compound & space group & case & functional & volume [Å³ per atom] & experiment \\
\hline
MnZn2CoSe4 & P-42m & +1.5% uniaxial strain along [001] & HSE06 & 24.5 & - \\
ordered Cs2Se0.5S2.5 & Cm & - & TM & 33.4 & - \\
AuO2Sc & R-3m & - & HSE06 & 13.8 & - \\
BaCO3 & R3m & +0.5% biaxial strain in the (0001) plane & r2SCAN & 14.9 & unstrained BaCO3 (Pnma): volume 15.22 Å³/atom (diffraction) \\
Pb3Sn2SeTe4 & R-3m & - & SCAN & 32.3 & - \\
Cu3O2Rb & P-3m1 & - & PBEsol & 19.2 & - \\
AuRhZr & I4mm & - & r2SCAN & 17.6 & - \\
KPSSe & Cc & - & PBEsol & 28.1 & - \\
CaMg2ZnBi2N6 & P1 & - & PET-OMAD-S (machine-learned potential) & 15.1 & - \\
AlCl7Se & P1 & - & r²SCAN+D3(BJ) & 26.9 & volume 28.02 Å³/atom (diffraction) \\
CoMn2Sn & F-43m & uniaxial strain ∥ [111]: +1.2% & HSE03 & 15.4 & - \\
S2Se4SnZr2 & P3m1 & - & r²SCAN+D3(BJ) & 24.7 & - \\
ScZn3AlO6 & R3m & - & PET-MAD-S 1.6+D3(BJ) (machine-learned potential) & 11.1 & - \\
H6KRhSr & F-43m & +2% equibiaxial strain in (110) & PET-OMAD-S (machine-learned potential) & 12.8 & - \\
InAl2BN4 & P-42m & +1% biaxial strain in the (001) plane & MS2 & 10.3 & - \\
AgCa10Cu & I4/mmm & -1.2% equibiaxial strain in (110) & LDA & 32.7 & - \\
double perovskite Ba2ScTaO6 & Fm-3m & - & PBEsol & 13.8 & - \\
Ba2NaSr & F-43m & - & HISS+SOC & 59.8 & - \\
COZr2 & R-3m & - & PBEsol & 12.3 & - \\
Cl4Fr2Ge & I4/mmm & - & BLYP+SOC & 39.3 & - \\
NaO & Immm & - & LDA & 12.3 & NaO (P-62m): volume 12.48 Å³/atom (diffraction) \\
AlNaO4Zn2 & I-42m & - & r²SCAN+D4 & 11.7 & - \\
alpha-Sn & - & - & GFN1-xTB (tight binding) & 34.4 & volume 34.19 Å³/atom (diffraction) \\
BaMgIn3 & I-4m2 & -0.5% biaxial strain in the (001) plane & PBEsol & 28.4 & - \\